Simulation summary

Task: estimate the r²SCAN+D3(BJ) result for Nb$_2$Ba$_2$O$_7$ (#12) (uniaxial strain ε = +3% along [010]).
Answer: lowest optical phonon at the zone centre (negative if imaginary) 53.62 cm⁻¹, mean electronic relative permittivity 3.116 and long-wavelength refractive index (mean over directions) 1.765

Q: What does DFT-PBEsol give for Sn$_3$Cd$_2$O$_8$ (#12) (at 6 GPa)?
A: The volume is 12.9 Å³ per atom.

Q: What does DFT-PBEsol give for HfSc$_4$Mg$_3$ (#123)?
A: The resistivity at 300 K is 45.0 μΩ cm.

Q: What does DFT-r2SCAN give for ordered BeAs$_{0.5}$P$_{3.5}$ (#1)?
A: The bulk modulus is 60 GPa.

Q: What does DFT-r2SCAN give for PtSr$_2$Se (#123) (remark: doubtful: two programs disagree under PBEsol)?
A: The density is 6.223 g/cm³.

Q: What does PET-OMat-S (machine-learned potential) give for InAgAu$_2$Pd (#156)?
A: The elastic constant C11 is 116.8 GPa, the elastic constant C12 is 103.9 GPa, the elastic constant C13 is 70.07 GPa, the elastic constant C33 is 146.5 GPa and the elastic constant C44 is 13.07 GPa.

Q: What does DFT-HSE06 give for In$_4$NPAs$_2$ (#82) (remark: doubtful: the gap is so narrow that the bands may be inverted)?
A: The mean electron effective mass is 0.03 electron masses.

Task: estimate the DFT-PBEsol result for In$_3$BN$_2$P$_2$ (#115) (biaxial ε$_∥$ = +1.5%, (001) plane).
Answer: volume 16.8 Å³ per atom

Q: What does r²SCAN+SOC give for Ta$_4$CN$_3$ (#6)?
A: The density of states within about 0.2 eV of the Fermi level is 0.416 states/eV per atom.

Task: estimate the DFT-HSE06 result for InHgTlCl$_6$ (#149).
Answer: formation energy -1.05 eV per atom

Q: What does DFT-PBEsol give for Ca3Ga2O6 (I4/mmm) (at 9 GPa)?
A: The lowest optical phonon at the zone centre (negative if imaginary) is 95.37 cm⁻¹, the mean electronic relative permittivity is 4.059 and the long-wavelength refractive index (mean over directions) is 2.015.

Q: What does optB88-vdW give for LuSnSbTe4 (R3m) (remark: doubtful: it includes the strain energy of another functional's geometry)?
A: The formation energy is -0.60 eV per atom.

Task: estimate the DFT-HSE06 result for AlGa$_3$NAs$_3$ (#6) (biaxial ε$_∥$ = +0.5%, (001) plane).
Answer: energy relative to the unstrained cell 0.341 meV/atom and mean in-plane stress, positive in tension 0.956 GPa

Q: What does vdW-DF2 give for Sc4Al3N7 (R-3m)?
A: The mean electron effective mass is 0.38 electron masses.

Task: estimate the DFT-r2SCAN result for K3MgZnBiO6 (C2).
Answer: lowest optical phonon at the zone centre (negative if imaginary) 106.1 cm⁻¹

Q: What does SG4 give for AuPt$_5$ (#123) (remark: without LO-TO splitting)?
A: The highest zone-center phonon frequency is 194 cm⁻¹.

Task: estimate the DFT-PBEsol result for TaPd2 (Immm) (-0.75% biaxial strain in the (100) plane).
Answer: lowest optical phonon at the zone centre (negative if imaginary) 123.5 cm⁻¹

In experiments on unstrained Sc2Si2O7 (C2/m), the volume is 11.47 Å³/atom (diffraction).
Q: What does MACE-MPA-0 (machine-learned potential) give for pyrochlore-type scandium pyrosilicate (biaxial ε$_∥$ = -3%, (111) plane)?
A: The volume is 9.1 Å³ per atom.

Task: estimate the DFT-HSE06 result for Ca$_2$SiAl (#63) (lattice fixed to that of Ca$_2$GaAl).
Answer: calculated band gap 0.00 eV

Task: estimate the DFT-HSE06 result for ordered Hf$_{0.5}$Ti$_{0.5}$Se$_2$ (#12).
Answer: calculated smallest direct gap 0.458 eV

Task: estimate the r²SCAN+SOC result for Fe$_4$LaCa$_3$C$_4$ (#107) (biaxial ε$_∥$ = -1.5%, (100) plane).
Answer: volume 15.9 Å³ per atom

Q: What does vdW-DF give for Cd2Zn2Se3Te (C2)?
A: The volume is 30.0 Å³ per atom.

Task: estimate the DFT (LDA) result for CsRbH2I4 (I422).
Answer: bulk modulus 13 GPa

Task: estimate the WC result for Sc2GaAlN4 (P4/mmm).
Answer: mean electron effective mass 0.29 electron masses

Q: What does DFT-r2SCAN give for In5Al3As8 (Cm)?
A: The calculated band gap is 0.84 eV.

Q: What does TPSS give for ordered Mg$_{0.5}$Hg$_{0.5}$Se (#31)?
A: The volume is 26.3 Å³ per atom.

Q: What does DFT-r2SCAN give for CrB-type yttrium monosilicide (#63) (biaxial ε$_∥$ = -1.5%, (100) plane) (remark: without LO-TO splitting)?
A: The highest zone-center phonon frequency is 359 cm⁻¹.

Task: estimate the vdW-DF-cx result for Ni$_2$LaCaSi$_4$ (#38).
Answer: density of states within about 0.2 eV of the Fermi level 0.425 states/eV per atom

Task: estimate the DFT-PBEsol result for Mg$_2$Rb$_2$PAs (#99).
Answer: volume 27.1 Å³ per atom

Q: What does DFT-PBEsol give for MgSn5 (P-62m)?
A: The resistivity times mean free path, ρλ (along c) is 9.139 10⁻¹⁶ Ω m².

Task: estimate the r²SCAN+rVV10 result for YbPd2Si2 (I4/mmm) (remark: doubtful: the average over energy may be far from the value at the Fermi level itself, and can even change the other way).
Answer: density of states within about 0.2 eV of the Fermi level 1.574 states/eV per atom

Q: What does DFT-r2SCAN give for Na2AuBi (Cmcm)?
A: The formation energy is -0.45 eV per atom.